At the HSE06 level, ZrW2O8 [P213] shows a computed lowest direct bandgap of 5.33 eV, a computed band gap with SOC of 5.23 eV, a D_calc of 5.01 g/cc and an energy above the convex hull of competing phases of 10 meV per atom. As measured, it has a band gap of 4.0 eV and a density of 5.0345 g/cm³ (cubic, ordered, 0.3 K). At the the study of adsorption in HSE06 (starting from r²SCAN's structures) level, the CuZn₂AlS₄(110) surface [Pmn2₁, #31] shows an E_ads of CO (HSE06) of -0.47 eV. According to r²SCAN, the Re₂GaAlSi₂(110) surface [P4mm, #99] has a work function Φ of 4.42 eV. According to r²SCAN+rVV10, NaTiW₅Si₁₂N₂₄ [Pm, #6] has a D_calc of 5.74 g/cc, an energy above the convex hull of competing phases of 44 meV per atom, an energy of cohesion of 6.32 eV/atom and a Fermi-level density of states of 0.07 per eV per atom. At the r²SCAN level, Mg2Zn3Sb4O15 [P3c1] shows a D_calc of 6.20 g/cc, an energy above the convex hull of competing phases of 84 meV per atom and an energy of cohesion of 4.32 eV/atom. At the r²SCAN level, La₂Pt [Pnma, #62] shows a D_calc of 8.50 g/cc and an energy of cohesion of 5.32 eV/atom. According to HSE06, Cs₂CuVSe₄ [Fddd, #70] has a computed lowest direct bandgap of 2.32 eV and a computed band gap with SOC of 1.95 eV. According to r²SCAN+U, Ca6FeCr5O24 [I-4m2] has a modulus of rigidity of 31 GPa and a Young's modulus of 81 GPa.